hexagonal BHf3In2Ti3 (No. 189) | DFT-PBEsol | volume per atom 18 Å3/atom
La23RuO24(O2)12 (Pm) | DFT (r2SCAN) | volume per atom 15 Å3/atom
tetragonal AcAs23La24 (No. 139) | r2SCAN+rVV10 | volume per atom 26 Å3/atom
tetragonal Ag2Al2Be3Te8Zn (No. 81) | r2SCAN+rVV10 | volume per atom 27 Å3/atom
LiLa2CuO2Te2 (P-4m2) | DFT (r2SCAN) | volume per atom 21 Å3/atom
trigonal Al3BC3 (No. 165) | DFT (r2SCAN) | volume per atom 11 Å3/atom
monoclinic uranyl sulfate (No. 12) | r2SCAN+rVV10 | volume per atom 14 Å3/atom [experiment: UO2(SO4) (P21/c): volume = 15.08 Å³/atom (diffraction)]
CoPt2Cu (P4/mmm) | DFT (r2SCAN) | volume per atom 14 Å3/atom
SrZrN2 (P63/mmc) | DFT (r2SCAN) | volume per atom 14 Å3/atom
monoclinic Cu5S7Si2 (No. 9) | DFT (r2SCAN) | volume per atom 17 Å3/atom [experiment: volume = 17.54 Å³/atom (diffraction)]
orthorhombic B3CsNi3 (No. 63) | DFT (r2SCAN) | volume per atom 20 Å3/atom
orthorhombic O16Sn9Ti3 (No. 21) | DFT (r2SCAN) | volume per atom 16 Å3/atom